With r2SCAN, we obtain for ScSi2 [Cmcm] a lowest q = 0 optical phonon frequency ν_opt (minus sign if imaginary) of 159.3 cm-1.
Calculations on WPt₂Ni [I4̄m2] with LDA yield a computed band gap of 0.00 eV.
With OFR2, we obtain for Pt₂CuAl [P4/mmm] a mean density of states in a window of roughly ±0.4 eV centred on EF of 0.214 states/eV per atom.
Calculations on α-Sr2VO4 [I4/mmm] (+2% biaxial strain in the (001) plane) with LDA yield a mean density of states in a window of roughly ±0.2 eV centred on EF of 0.413 states/eV per atom, a spin polarization near EF of 77.45 % and a highest spin moment of any atom of 0.610 Bohr magnetons.
Calculations on Ta₂PdSi₂ [Immm] with LDA yield a mean density of states in a window of roughly ±0.4 eV centred on EF of 0.318 states/eV per atom.
With HSE06, we obtain for SrAuSb [P6̄m2] (uniaxial strain ∥ [112̄0]: -1.6%) a mean density of states in a window of roughly ±0.2 eV centred on EF of 0.127 states/eV per atom, an energy relative to the unstrained structure of 2.465 meV atom⁻¹ and a stress along the uniaxial loading direction (positive for tension) of -1.680 GPa.
With WC, we obtain for Mo₃Ir [Pm3̄n] a computed band gap of 0.00 eV. Experimentally, it has a band gap of 0 eV (a metal, no gap).
Calculations on MgZrAg [P4/nmm] with PET-OMat-S (machine-learned potential) (remark: without LO-TO splitting) yield a highest Γ-point phonon frequency of 227 cm-1.
Calculations on VRuNi2 [P4/mmm] with HSE06 yield a bulk modulus B0 of 264 GPa.
Calculations on BaAuSn₃ [I4mm] with HISS yield a volume of 28.2 A^3/atom. In the lab, BaAuSn3 (I4mm) shows a volume of 27.75 Å³/atom (293 K, diffraction).
Calculations on ScGa2AlN4 [P-42m] (-0.8% biaxial strain in the (100) plane) with PBEsol on HSE06 bands+SOC yield a directionally averaged electron mobility at 300 K of 944.4 cm² V⁻¹ s⁻¹, an average electron mobility in the strained plane at 300 K of 917.7 cm² V⁻¹ s⁻¹ and an electron mobility perpendicular to the strained plane at 300 K of 997.8 cm² V⁻¹ s⁻¹.
With HSEsol, we obtain for Ag2GaBSe4 [I-4] (on the lattice of Ag2InBSe4) a computed smallest direct gap of 1.569 eV.
Calculations on Hf₃ZrGe₄Sb₄ [I4mm] (pressure: 4 GPa) with PBEsol (remark: without LO-TO splitting) yield a highest Γ-point phonon frequency of 240 cm-1.
With r²SCAN+rVV10, we obtain for HfTi₂S₂Se₄ [P3m1] a formation energy from the elements of -1.48 eV per atom.
Calculations on In2Al2AsSb3 [P-4m2] with TM yield a volume of 29.8 A^3/atom.
With PET-OMat-S (machine-learned potential), we obtain for La₂AsSb [P4/mmm] a lowest q = 0 optical phonon frequency ν_opt (minus sign if imaginary) of 61.26 cm-1.